Computed values

DFT (r2SCAN) predicts that monoclinic Zr₃Ge₃N₈ (C2, #5) has a lattice parameter along the a axis of 9.645 Å, a cell parameter along the b axis of 7.554 Å and a c-axis lattice parameter of 6.793 Å.
DFT (PBEsol) gives gallium replacing zinc (GaZn) (site 3 of 4) in monoclinic MgZn₂O₃ (Cm, #8) (x_Ga = 8.33%) a lattice parameter along the a axis of 11.81 Å, a cell parameter along the b axis of 3.263 Å, a c-axis lattice parameter of 7.668 Å, a ⟨d_NN⟩ (dopant site, 4-fold coordination) of 1.886 Å and a ΔV_atom/V_atom of 0.718 %.
Measurements on HfC (NaCl type, Fm-3m) find a density of 12.58 g/cm³ (theoretical density). DFT (PBEsol) gives zinc blende HfC a lattice parameter along the a axis of 4.994 Å, a theoretical density of 10.16 g cm⁻³, a mean NN distance of 2.163 Å and an average bond length from Hf to its 4 closest atoms of 2.163 Å.
DFT (r2SCAN) gives boron replacing carbon (BC) (site 3 of 3) in orthorhombic Si₆C₅Ge (Pmm2, #25) (x_B = 20%) a lattice parameter along the a axis of 3.103 Å, a cell parameter along the b axis of 9.838 Å, a c-axis lattice parameter of 4.731 Å, a ⟨d_NN⟩ (dopant site, 4-fold coordination) of 2.027 Å and a ΔV_atom/V_atom of 3.445 %.
DFT (PBE) gives monoclinic Hf₂Zr₂Si₄Se₃S (Cm, #8) a lattice parameter along the a axis of 7.221 Å, a cell parameter along the b axis of 7.221 Å and a c-axis lattice parameter of 9.081 Å.
DFT (PBEsol) predicts that arsenic replacing germanium (AsGe) in trigonal SiGe (P3m1, #156) (1 in every 18 substituted) has a lattice parameter along the a axis of 3.927 Å, a c-axis lattice parameter of 6.408 Å, a ⟨d_NN⟩ (dopant site, 4-fold coordination) of 2.437 Å and a ΔV_atom/V_atom of -0.096 %.
DFT (PBEsol) predicts that Ni substituting for Ag (site 1 of 2) in LiAg3 (I4/mmm) (6.67% Ni) has a lattice parameter along the a axis of 3.939 Å, a c-axis lattice parameter of 8.038 Å, a ⟨d_NN⟩ (dopant site, 12-fold coordination) of 2.754 Å and a ΔV_atom/V_atom of -2.428 %.
DFT (PBE) predicts that tetragonal Zn₃BN₃ (P4/mmm, #123) has a lattice parameter along the a axis of 3.067 Å, a c-axis lattice parameter of 7.992 Å, a theoretical density of 5.498 g cm⁻³, a mean NN distance of 1.761 Å and an average distance from Zn to the nearest atom of 2.079 Å.
In the lab, Ta2O5 (C2/c) shows a = 12.785, b = 4.854, c = 5.528 Å (X-ray powder diffraction, on the paper's own axes). In the lab, Ta2O5 (β (orthorhombic)) shows a density of 8.18 g/cm³ (296 K). DFT (r2SCAN) predicts that B-Ta₂O₅ has a lattice parameter along the a axis of 12.85 Å, a cell parameter along the b axis of 4.873 Å, a c-axis lattice parameter of 5.542 Å, a theoretical density of 8.714 g cm⁻³, a mean NN distance of 1.896 Å and a ∠(a, c) of the conventional cell of 103.8 deg.
DFT (r2SCAN) predicts that antimony replacing cadmium (SbCd) in orthorhombic Zn₃CdTe₂Se₂ (Cmm2, #35) (1 in every 4 substituted) has a lattice parameter along the a axis of 8.395 Å, a cell parameter along the b axis of 8.718 Å, a c-axis lattice parameter of 5.964 Å, a ⟨d_NN⟩ (dopant site, 4-fold coordination) of 2.909 Å and a ΔV_atom/V_atom of 0.726 %.
DFT (PBE) predicts that cobalt replacing aluminum (CoAl) (site 4 of 4) in monoclinic InAl₂N₃ (Cm, #8) (1 in every 12 substituted) has a lattice parameter along the a axis of 12.11 Å, a cell parameter along the b axis of 3.261 Å, a c-axis lattice parameter of 7.722 Å, a ⟨d_NN⟩ (dopant site, 4-fold coordination) of 1.987 Å and a ΔV_atom/V_atom of 0.377 %.
DFT (PBEsol) predicts that Mg3Li2Au (P-3m1) has a lattice parameter along the a axis of 4.638 Å and a c-axis lattice parameter of 5.725 Å.